1. Sc2InAlN4 (Cm): optB88-vdW (remark: doubtful: it includes the strain energy of another functional's geometry) formation energy from the elements -1.32 eV per atom
2. ordered chalcopyrite ZnSnP2, (110) face, 4.0 Å slab: DFT (PBEsol) E_vac − E_CBM 4.29 eV [experiment: ZnSnP2 (chalcopyrite, I-42d): electron affinity = 4.25 eV]
3. tetragonal TiHfCN (#123), (110) face, 11.1 Å slab: DFT (PBE) ⟨dNN⟩ 2.142 Å, extent of the slab's atomic coordinates along the surface normal 8.945 Å, shortest interatomic distance d_min 2.022 Å
4. rhombohedral Hf3ZrMoWN6 (#146), neutral vacant Mo site (VMo), 48-atom supercell: DFT (PBEsol) DOS within ~0.4 eV of EF 0.349 states/eV per atom
5. Sr2PbO4-type Cd2SnO4, (010) face, 5.1 Å slab: optB88-vdW E_vac − E_CBM 5.12 eV
6. monoclinic InGaSe2 (#8), nanosheet, thickness of 2 layers: PBEsol+D3 (remark: doubtful) E_vac − E_CBM 3.85 eV
7. Cu3Ti-type Cu3Sn, (100) face, 8.5 Å slab: DFT (PBEsol) DOS within ~0.2 eV of EF 0.268 states/eV per atom
8. rhombohedral InGa3As2Sb2 (#160), N atom occupying an As lattice site (NAs) (next to 3 Ga and 1 In), N doping level: 12.5%: DFT (r2SCAN) DOS within ~0.4 eV of EF 0.101 states/eV per atom
9. tetragonal Ca2Ni6P5 (#139), As atom occupying a P lattice site (AsP) (site 1 of 3), As doping level: 20%: DFT (PBEsol) a-axis lattice constant 3.850 Å, unit-cell parameter c 24.00 Å, ⟨d⟩ from the doped site to its 5 NNs 2.364 Å, lattice volume change on a per-atom basis 3.045 %
10. monoclinic AlGaAs2 (#8), (010) face, 4.0 Å slab: HSE06@PBE calculated Eg^dir 2.627 eV
11. TiPS3 (R-3), sheet, 2 layers: DFT (LDA) (remark: doubtful) WF 4.40 eV
12. hexagonal LiHg3 (#194), neutral vacant Li site (VLi), 24-atom supercell at +1.2% equibiaxial strain parallel to (0001), Hg-rich growth conditions: PBE+D3 (remark: doubtful: it includes the strain energy of another functional's geometry) formation energy E_f 0.40 eV
13. Hf3TiN4 (Pm-3m), neutral N vacancy (next to 4 Hf and 2 Ti), 32-atom cell: DFT (r2SCAN) mean outward relaxation of the nearest neighbours around the defect -0.006 Å, largest host-atom relaxation distance 0.025 Å
14. MgZnO2 (P-4m2), Sb substituting for Mg, 1 in 8: optB88-vdW (remark: doubtful: it includes the strain energy of another functional's geometry) energy of substitution 6.23 eV
15. monoclinic Zr2SSe2Te (#6): PBE+D3(BJ) mean interlayer distance 6.240 Å
16. trigonal Mg3SbBi (#156), In atom occupying a Mg lattice site (InMg) (next to 3 Bi and 3 Sb), -0.8% (0001) epitaxial strain, dopant fraction 1/18: PBE+D3(BJ) (remark: doubtful: it includes the strain energy of another functional's geometry) energy of substitution 0.92 eV
17. rhombohedral GeSi7 (#146), Sb atom occupying a Ge lattice site (SbGe), site fraction 1/4: SevenNet-l3i5 (machine-learned potential) energy of substitution 0.31 eV
18. cubic CdSe (#225), (110) face, 4.0 Å slab: PET-OMAD-S (machine-learned potential) surface energy σ 0.40 J m⁻²
19. spinel MgRh2O4 (Fd-3m): DFT (PBE) (remark: doubtful) mean high-frequency relative permittivity 7.091, long-wavelength index of refraction (isotropic average) 2.663
20. beta-Si3N4: optB88-vdW (remark: doubtful: it includes the strain energy of another functional's geometry) formation energy from the elements -1.22 eV per atom [experiment: formation enthalpy = -828 kJ/mol (powder, 298.15 K, fluorine combustion calorimetry)]
21. MgCdSSe (P3m1), (11-20) surface, 12.5 Å film: DFT (PBEsol) ionisation energy 6.23 eV
22. Cd4Se3Te (Pmm2), Al substituting for Cd (next to 4 Se), 25% Al: DFT (r2SCAN) a-axis lattice constant 4.633 Å, length of lattice vector b 8.613 Å, unit-cell parameter c 5.859 Å, ⟨d⟩ from the doped site to its 4 NNs 2.502 Å, lattice volume change on a per-atom basis -3.848 %
23. Na2LiN3O6 (Imm2): HSE06@PBE calculated Eg^dir 4.311 eV
24. Al3BN4, nanosheet: rSCAN (remark: doubtful: it includes the strain energy of another functional's geometry) ΔE_mix vs. isostructural 2D BN and 2D AlN 205.8 meV/atom
25. Sr3Ca5 (I4/mmm): DFT (PBE) V/N 46.7 Å^3/atom
26. MgCdSn2O6 (R3), neutral Mg vacancy, 40-atom cell, from the pure elements: SevenNet-l3i5 (machine-learned potential) formation energy E_f 7.75 eV
27. triclinic SiGe3N4O2 (#1), neutral antisite Si on the Ge sublattice (SiGe) (site 1 of 3), 30-atom supercell, referenced to the pure elements: SevenNet-0+D3(BJ) (machine-learned potential) formation energy E_f -2.69 eV
28. tetragonal Ga2AlSbAs2 (#119), (100) face, 4.1 Å slab: DFT (r2SCAN) E_vac − E_CBM 3.76 eV
29. zinc-blende GeC, N atom occupying a C lattice site (NC), site fraction 1/16: DFT (PBE) calculated largest eigenvalue gap in the neighborhood of the Fermi level 1.272 eV, calculated HOMO-LUMO gap 0.000 eV
30. ε-Ag3Sn, (100) face, 9.5 Å slab: DFT (PBEsol) ⟨dNN⟩ 2.902 Å, extent of the slab's atomic coordinates along the surface normal 7.288 Å, shortest interatomic distance d_min 2.882 Å
31. orthorhombic Cd3ZnTe2Se2 (#35): DFT (PBEsol) isotropic shear modulus μ (Hill approximation) 14.90 GPa, Young's modulus E in the Hill approximation 40.61 GPa, maximum phonon frequency at Γ (simulation cell) 205.8 cm⁻¹, mixing enthalpy with respect to P-43m Cd3ZnSe4 and P-43m Cd3ZnTe4 14.90 meV/atom, VRH Poisson's ratio 0.363, vL (polycrystal) 3.493 km/s
32. trigonal RbLi2H3 (#164), Cd atom occupying a Li lattice site (CdLi), site fraction 1/8: PET-OMat-S+D3(BJ) (machine-learned potential) energy of substitution 1.89 eV